Computed values

Crystal  Space group  Case  Functional  Remark  Result  experiment
Cd4AsPAt2  I-4  -  HSE06  -  mass density 5.858 g/cm³; mean nearest-neighbor separation 2.675 angstrom; a-axis lattice constant 6.565 angstrom; c lattice constant 12.83 angstrom; average distance from P to its 4 nearest neighbors 2.489 angstrom; average distance from As to its 4 nearest neighbors 2.568 angstrom  -
Au5Sn  P-1  -  LDA  -  near-Fermi-level density of states (DOS, window half-width ≈ 0.4 eV) 0.329 states/eV per atom  -
TlTeS  P1  -  PBEsol  -  compression modulus 19 GPa  -
Zn2VO4  C2/m  -  PBEsol  -  formation energy from the elements -1.8 eV/atom  -
RbK2InCl4  P2/m  under biaxial strain of +1.5% in the (001) plane  PET-OMat-S (machine-learned potential)  -  E_strained − E_unstrained 1.121 meV/atom; mean in-plane stress (negative in compression) 0.345 GPa  -
Ba6Sr2MgCa3  Imm2  -0.75% uniaxial strain along [100]  r²SCAN  -  a-axis lattice constant 6.590 angstrom; b lattice parameter 19.98 angstrom; c lattice constant 9.564 angstrom; mass density 3.016 g/cm³; mean nearest-neighbor separation 3.952 angstrom; d_min(Mg–first shell) 3.836 angstrom  -
Ag2GaAlO4  P-6m2  -  PBEsol  -  birefringence (ne − no) -0.164  -
MgRuPdIn  F-43m  -2.4% biaxial strain in the (111) plane  PBEsol  -  near-Fermi-level density of states (DOS, window half-width ≈ 0.2 eV) 0.406 states/eV per atom; mean Fermi velocity ⟨vF⟩ 5.656 10⁵ m/s; E_strained − E_unstrained 17.94 meV/atom; mean in-plane stress (negative in compression) -7.860 GPa  -
In2AlGaN2Sb2  Pm  -  HSE06  -  theoretical Eg 0.0 eV  -
TiZr  P2_1/m  using the TiTa cell parameters  r²SCAN  doubtful: a control may not isolate what it is meant to, or may not be quite as described  near-Fermi-level density of states (DOS, window half-width ≈ 0.2 eV) 1.150 states/eV per atom; orientationally averaged unscreened plasma frequency 4.130 eV; ρ0λ averaged over transport directions 9.939 10⁻¹⁶ Ω m²  -
RbMgSbCl6  P312  -  HSE06  -  theoretical Eg^dir 4.441 eV  -
RuSn2  I4/mcm  -  r²SCAN  -  ρ(300 K) 22 uOhm cm  -
InAl2NP2  Imm2  -  PBEsol  -  compression modulus 100 GPa  -
GaAl2PSb2  Imm2  -  TM  -  CBM effective mass 0.21 m_0  -
CoAg5  P4/mmm  -  HSE06  without LO-TO splitting  highest Γ-point phonon frequency 180 cm⁻¹  -
ScGaAl2N4  Pmm2  -  PBEsol  -  theoretical Eg^dir 2.616 eV  -
Co3In2B2  Cmmm  -  r²SCAN  without LO-TO splitting  highest Γ-point phonon frequency 823 cm⁻¹  -
TaPtGa  F-43m  -  PBEsol  without LO-TO splitting  highest Γ-point phonon frequency 201 cm⁻¹  -
CoPd5  P-62m  -  EAM (force field)  -  volume 14 Å3/atom  -
zinc-blende SiGe  F-43m  at 6 GPa  PET-OMAD-S (machine-learned potential)  without LO-TO splitting  highest Γ-point phonon frequency 432 cm⁻¹  Si0.5Ge0.5 (diamond-type random alloy, Fd-3m): highest zone-centre phonon 490 cm⁻¹ (film, 300 K, Raman scattering)
LaPd5Sn2  I4/mmm  -  PBEsol  -  volume 18 Å3/atom  -
LiScC  F-43m  -  PET-OMAD-S+D3(BJ) (machine-learned potential)  -  volume 12 Å3/atom  -
SnGeSi4  P3m1  at 1 GPa  r²SCAN  -  min. optical phonon freq. at Γ (imag. as negative) 63.30 cm⁻¹; κl,avg (300 K) 50.58 W/(m K); phonon thermal conductivity perpendicular to the c-axis at room temperature 57.80 W/(m K); lattice thermal conductivity in the c direction at room temperature 36.12 W/(m K); Tr(κL)/3 at room temperature with zero isotopic mass variance 60.88 W/(m K)  -
GaAl7N4P4  R3m  -  r²SCAN  -  a-axis lattice constant 3.466 angstrom; c lattice constant 69.54 angstrom; mass density 3.019 g/cm³; mean nearest-neighbor separation 2.054 angstrom  -
beta-cristobalite silica  I-42d  uniaxial strain ∥ [110]: -1%  PET-MAD-S 1.6+D3(BJ) (machine-learned potential)  -  κl,avg (300 K) 12.09 W/(m K); phonon thermal conductivity perpendicular to the c-axis at room temperature 12.62 W/(m K); lattice thermal conductivity in the c direction at room temperature 11.03 W/(m K); Tr(κL)/3 at room temperature with zero isotopic mass variance 12.11 W/(m K)  unstrained SiO2 (P3121): thermal conductivity 6.21 W/(m K) (single crystal, in the basal plane, 300 K, TPRC recommended value from compiled measurements); unstrained SiO2 (amorphous, fused quartz glass): thermal conductivity 1.4 W/(m K); unstrained SiO2 (quartz, P3121): thermal conductivity 12 W/(m K) (along c, 323 K)
cobalt distannide (CoSn2)  I4/mcm  -  TM  -  volume 18 Å3/atom  volume 18.42 Å³/atom (diffraction)
La2SnSe4  C2/m  -  r²SCAN  -  mass density 5.150 g/cm³; mean nearest-neighbor separation 2.967 angstrom; a-axis lattice constant 15.37 angstrom; b lattice parameter 4.368 angstrom; c lattice constant 7.701 angstrom; β (conventional cell) 117.3 degrees  -
Mg2Zn3O5  Imm2  -  LDA  -  volume 12 Å3/atom  -
Eu4PtPd  C2/m  -  PET-OMat-S (machine-learned potential)  -  formation energy from the elements -0.6 eV/atom  -
strontium hafnate (SrHfO3)  R-3  -  PBEsol  -  min. optical phonon freq. at Γ (imag. as negative) 113.9 cm⁻¹; κl,avg (300 K) 7.165 W/(m K); phonon thermal conductivity perpendicular to the c-axis at room temperature 7.971 W/(m K); Tr(κL)/3 at room temperature with zero isotopic mass variance 7.181 W/(m K)  SrHfO3 (Pnma): thermal conductivity 5.2 W/(m K) (at 300 K); SrHfO3 (orthorhombic perovskite, Pnma): thermal conductivity 4.54 W/(m K) (ceramic, 298 K, 91% dense, laser flash)
Rb2Ga2SiGe  P-6m2  -  SCAN  -  theoretical Eg^dir 0.413 eV  -
RbK3Na2As2  P3m1  -3% uniaxial strain along [11-20]  r²SCAN  -  theoretical Eg 0.5 eV  -